First-principles data

gamma′-Fe4C [Pm-3m] by SCAN → net spin moment 2.1 μB per atom
HfO₈Ti₂V [Cmmm], +0.8% equibiaxial strain in (010) by DFT-LDA → net spin moment 0.1 μB per atom
Sr2FeO3Cl [P4/nmm], -1.5% uniaxial strain along [110] by GGA-PBEsol → net spin moment 0.6 μB per atom
Sr2LaRuO6 [R-3], -1.5% biaxial strain in the (11-20) plane by vdW-DF → net spin moment 0.3 μB per atom
Cl₄CoLi₂ [Cmmm], -4.5% equibiaxial strain in (001) by GGA-PBEsol → net spin moment 0.4 μB per atom [observed: unstrained Cl4CoLi2 (Cmmm): saturation moment per atom 0.34 μB (powder, in a saturating field, 2.5 K, SQUID magnetisation at 70 kOe)]
MoReS3Se [P3m1], +3.6% biaxial strain in the (0001) plane by GGA-PBE → net spin moment 0.1 μB per atom
Cl₂Mn [C2/m] by DFT-LDA → net spin moment 0.0 μB per atom
CoVRhO4 [Imma] by r²SCAN → net spin moment 0.0 μB per atom